First-principles data

r2SCANh predicts that orthorhombic copper germanate (remark: not the ground state) has a calculated width of the largest electronic gap close to EF of 2.474 eV, a calculated energy gap between occupied and unoccupied states of 2.474 eV and a largest local spin magnetic moment μ_spin of 0.727 μB. In the lab, CuGeO3 (Pmma) shows a band gap of 3.5 eV (orthorhombic chain germanate, optical absorption). optB86b-vdW predicts that wolframite-type scandium tantalate has a calculated width of the largest electronic gap close to EF of 4.147 eV and a calculated energy gap between occupied and unoccupied states of 4.147 eV. HSE06 predicts that substitutional Mo on the Nb site in tetragonal gallium niobate (I-4, No. 82) (1 out of 4) has a calculated width of the largest electronic gap close to EF of 3.189 eV, a calculated energy gap between occupied and unoccupied states of 2.680 eV, a net spin magnetization integrated over the cell of 1 μB and a largest local spin magnetic moment μ_spin of 0.741 μB. HSE06 predicts that a neutral vacant Na site in rhombohedral BiTlNaCs (R3m, No. 160) (calculated in a cell of 32 atoms) has a calculated width of the largest electronic gap close to EF of 0.828 eV and a calculated energy gap between occupied and unoccupied states of 0.000 eV.